r²SCAN predicts that FeP₂ (iron diphosphide) [No. 71] (remark: doubtful: it relaxed to a cell whose proportions differ from the given one's by over 8%) has an average DOS within approximately ±0.4 eV of the Fermi level of 0.302 states/eV per atom and a maximum phonon frequency at Γ (simulation cell) of 429.8 cm^-1.

r²SCAN predicts that Ag1 In1 Ti3 Zr3 [No. 146] has an average DOS within approximately ±0.4 eV of the Fermi level of 1.029 states/eV per atom, a maximum phonon frequency at Γ (simulation cell) of 284.9 cm^-1 and a ΔE_mix vs. Pm3̄ Zr₆AgIn and Pm3̄ Ti₆AgIn of 28.05 meV atom⁻¹.

SCAN predicts that As1 Ca1 Ge1 Pd2 [No. 42] has an average DOS within approximately ±0.4 eV of the Fermi level of 0.452 states/eV per atom.

GGA-PBEsol gives Y5Pb2O12 [C2/m] an average DOS within approximately ±0.4 eV of the Fermi level of 0.758 states/eV per atom, a shear modulus (VRH average) of 51.18 GPa, an E_VRH of 136.7 GPa, a polycrystalline Poisson's ratio ν (Hill average) of 0.336, a speed of sound (longitudinal, polycrystalline) of 5.618 km s⁻¹ and a polycrystalline transverse sound velocity of 2.794 km s⁻¹.

r²SCAN gives In3 Pd3 Pt3 Sc2 Zr1 [No. 44] (+1% (100) biaxial strain) an average DOS within approximately ±0.4 eV of the Fermi level of 0.490 states/eV per atom, a ΔE vs. the undeformed cell of 2.393 meV atom⁻¹ and a half-trace of the in-plane stress tensor (compression negative) of 2.110 GPa.

HSE gives Sc1 Se2 Y1 [No. 8] an average DOS within approximately ±0.4 eV of the Fermi level of 0.271 states/eV per atom.

PBEsol+SOC gives C1 Ge2 Sn5 [No. 38] an average DOS within approximately ±0.4 eV of the Fermi level of 0.373 states/eV per atom.

BLYP gives La4AgAl [P4/mmm] an average DOS within approximately ±0.4 eV of the Fermi level of 1.246 states/eV per atom.

r²SCAN gives Cu₃Ge (copper germanide) [No. 221] an average DOS within approximately ±0.4 eV of the Fermi level of 0.295 states/eV per atom.

optB88-vdW predicts that ordered Ti₃Mo₀.₅W₀.₅Ge₂ [No. 12] has an average DOS within approximately ±0.4 eV of the Fermi level of 0.704 states/eV per atom.

HSE gives Fe3 La2 Si6 Y1 [No. 12] an average DOS within approximately ±0.4 eV of the Fermi level of 0.545 states/eV per atom, a maximum phonon frequency at Γ (simulation cell) of 399.8 cm^-1 and a ΔE_mix vs. R3̄m LaFeSi₂ and R3̄m YFeSi₂ of 11.71 meV atom⁻¹.

Measurements on MnPt (P4/mmm) find an ordered moment of 4.3 μB (powder, for Mn, 295 K, neutron diffraction). r²SCAN predicts that L10 platinum manganese has an average DOS within approximately ±0.4 eV of the Fermi level of 0.337 states/eV per atom, a maximum phonon frequency at Γ (simulation cell) of 219.5 cm^-1 and a maximum local spin moment of 4.110 μB.